DFT results

In experiments on unstrained SrTa2O6 (phase not stated), the static permittivity is 110. According to DFT-r2SCAN, SrTa2O6 (strontium tantalum oxide) (C2/m) (+3.6% shear strain between [100] and [010]) has a low-frequency dielectric constant of 12.
According to DFT-r2SCAN, BeZn3Se4 (Pm) (+2.4% biaxial strain in the (010) plane) has a low-frequency dielectric constant of 9.
According to DFT-PBEsol, Cs2Na2Mg4SbAs3 (I4mm) (remark: doubtful) has a low-frequency dielectric constant of 14.
At the DFT-PBEsol level, AgCdAsS4 (I-4) (remark: doubtful) shows a low-frequency dielectric constant of 11.
At the DFT-PBEsol level, Sc2InAlN4 (scandium indium aluminum nitride) (Cmmm) (remark: doubtful) shows a low-frequency dielectric constant of 46.
According to DFT-PBEsol, Cs2Li2SnO4 (C2/m) (on the lattice of Rb2Li2SnO4) has a low-frequency dielectric constant of 11.
According to DFT-r2SCAN, Ca4PCl5 (C2/m) (+2% uniaxial strain along [100]) has a low-frequency dielectric constant of 7.
At the DFT-r2SCAN level, CaIn2SnO6 (R3) (+0.75% biaxial strain in the (10-10) plane) shows a low-frequency dielectric constant of 11.
According to DFT-PBEsol, YSc2In2N5 (yttrium scandium indium nitride) (Cm) (+4.5% biaxial strain in the (001) plane) has a low-frequency dielectric constant of 115.
According to DFT-r2SCAN, LaY3Pd4O10 (lanthanum yttrium palladium oxide) (Pm) (+2.4% biaxial strain in the (001) plane) has a low-frequency dielectric constant of 19.
According to DFT-PBEsol, CsRbCaThSe4 (P2/m) has a low-frequency dielectric constant of 11.
Measurements on ZnV2O6 (C2/m) find a static permittivity of 14.6 (polycrystal, microwave dielectric measurement). According to DFT-PBEsol, ZnV2O6 (C2) (remark: doubtful: a label or description may not fit the structure that was computed) has a low-frequency dielectric constant of 12.
According to DFT-PBEsol, MgLu2GeO6 (R-3) has a low-frequency dielectric constant of 19.
At the DFT-r2SCAN level, In2ZrF6 (C2/m) (-1% uniaxial strain along [100]) (remark: doubtful: the cell may not be fully relaxed) shows a low-frequency dielectric constant of 23.
According to DFT-PBEsol, FrCuS (Cmcm) has a low-frequency dielectric constant of 8.
According to DFT-PBEsol, Rb2TlTaSe4 (rubidium thallium tantalum selenide) (I-42m) has a low-frequency dielectric constant of 12.
According to DFT-r2SCAN, Rb2InBiI6 (R-3) (on the lattice of Cs2InBiI6) has a low-frequency dielectric constant of 22.
At the DFT-r2SCAN level, CsSrH2F (P4/mmm) (at 1.5 GPa) shows a low-frequency dielectric constant of 13.
According to DFT-r2SCAN, MgZn3Se2STe (Pm) has a low-frequency dielectric constant of 9.
According to DFT-PBEsol, RbNa2AgO2 (rubidium sodium silver oxide) (Pnnm) has a low-frequency dielectric constant of 10.
According to r2SCAN+D3(BJ)-ATM, defect stannite ZnGa2Se4 (I-42m) has a low-frequency dielectric constant of 10.
At the DFT-PBEsol level, Mg2NBr (R3m) shows a low-frequency dielectric constant of 18.
In experiments on Ga2O3 (C2/m), the static permittivity is 10.2. At the DFT-r2SCAN level, beta-Ga2O3 (C2/m) shows a low-frequency dielectric constant of 11.
At the DFT-r2SCAN level, NaAlSnTeSe3 (P1) shows a low-frequency dielectric constant of 8.
According to DFT-PBEsol, NaLi2AlF6 (sodium lithium aluminum fluoride) (R-3) has a low-frequency dielectric constant of 8.
According to DFT-r2SCAN, Sr2ScNbO6 (C2/m) has a low-frequency dielectric constant of 41.
According to DFT-r2SCAN, Mg3Ga2O6 (R3m) (-1.6% biaxial strain in the (0001) plane) has a low-frequency dielectric constant of 10.
According to DFT-PBEsol, MgGa2Se2Te2 (P1) has a low-frequency dielectric constant of 11.
At the DFT-r2SCAN level, Ba2OsO6 (P-3m1) shows a low-frequency dielectric constant of 22.
At the DFT-PBEsol level, Cd2Si2P3As (C2) (remark: doubtful) shows a low-frequency dielectric constant of 14.
At the r2SCAN+D3(BJ) level, Al2Sn4O11 (aluminum tin oxide) (P-1) shows a low-frequency dielectric constant of 9.
According to DFT-PBEsol, Na7NbO6 (sodium niobium oxide) (R3) has a low-frequency dielectric constant of 14.